Computed values

When calciotantite (CaO11Ta4) is calculated with MS2, the unit-cell edge length a is 6.208 Å and the c is 12.284 Å. When CaO11Ta4 (P6322) is measured, a = 6.23, c = 12.22 Å (calciotantite).
When L12 ScPt3 [Pm-3m] is calculated with r2SCAN+rVV10, the unit-cell edge length a is 3.963 Å. In the lab, it shows a = 3.958 Å (diffraction).
When Bi2O5Sr2 [No. 62] is calculated with B3LYP, the cell volume per atom is 20.3 Å³/atom.
We ran r2SCAN+D3 on BaV2O6·H2O [No. 19] and found that its unit-cell edge length a is 7.355 Å, its b is 8.982 Å and its c is 9.605 Å.